Computed values

With HSEsol, we obtain for rhombohedral ScBi3O6 in R-3 a calculated VBM–CBM gap of 3.4 eV.
With a hybrid's calculation of manganese's light (HSE06 ΔSCF on r2SCAN+U's structure, scaled to measurement), we obtain for orthorhombic InCaI3 in Cmcm an emission energy E_em of Mn²⁺ of 2.04 eV.
With r²SCAN, we obtain for monoclinic Sr2O2F2 in C2/m an E_f of -3.1 eV atom⁻¹.
Calculations on tetragonal Sn16ZnMg15P32 in I-4 with r2SCANh yield a net magnetization of 0.0 μ_B/atom.